Computed values

With optB88-vdW, we obtain for hexagonal PtPb in P63/mmc, no. 194 an a-axis length of 4.387 Å and a lattice constant c of 5.567 Å. Measurements on it find a = 4.26, c = 5.47 Å (powder X-ray diffraction).
With RPBE, we obtain for B2 ZrIr a ΔHf of -0.78 eV/atom.
Calculations on MoPt2-type VPt2 with vdW-DF2 yield an average volume per atom of 16.0 Å^3/atom. In experiments on VPt2 (Immm), the volume is 14.39 Å³/atom (diffraction).
With LDA, we obtain for double perovskite Ca2InNbO6 an average volume per atom of 12.0 Å^3/atom. Measurements on Ca2InNbO6 (P21/c) find a volume of 12.52 Å³/atom (diffraction).
With r²SCAN+rVV10, harmonic, we obtain for WTe2 in Pmn21 (remark: the same as without the splitting, since it is a metal in r²SCAN+rVV10) a highest zone-centre mode frequency (LO/TO splitting included) of 240 cm^-1.
With LAK, we obtain for Cs2W3O9(TeO3) in P63 a ΔHf of -2.27 eV/atom.
With rev-vdW-DF2, we obtain for MgCu2-type ZrV2 an a-axis length of 7.299 Å. Measurements on ZrV2 (Fd-3m) find a = 7.419 Å (diffraction).
With PET-OMATPES (a learned potential that was trained on r²SCAN), at its own relaxed structure and not DFT's, we obtain for ottemannite Sn2S3 a ΔHf of -0.47 eV/atom. Experiment gives it a formation enthalpy of -263.59 kJ/mol (298 K).
With CAM-B3LYP, we obtain for orthorhombic Ba3Tb2P4S16 in Pbcn, no. 60 (r2SCAN-optimized structure) (remark: 4f levels left out) a theoretical VBM–CBM gap of 6.31 eV.
With PBE0, we obtain for cubic spinel CdCr2O4 a theoretical VBM–CBM gap of 4.70 eV.
Calculations on spinel CdFe2O4 in Fd-3m, no. 227 with revPBE yield a site-resolved spin magnetic moment of Fe of 3.69 μB.
With HSE06+D3, we obtain for monoclinic Cs3Nb2AsSe11 in Cc, no. 9 an a-axis length of 14.965 Å, a lattice parameter b of 13.462 Å, a lattice constant c of 10.017 Å and a β of 98.53 deg.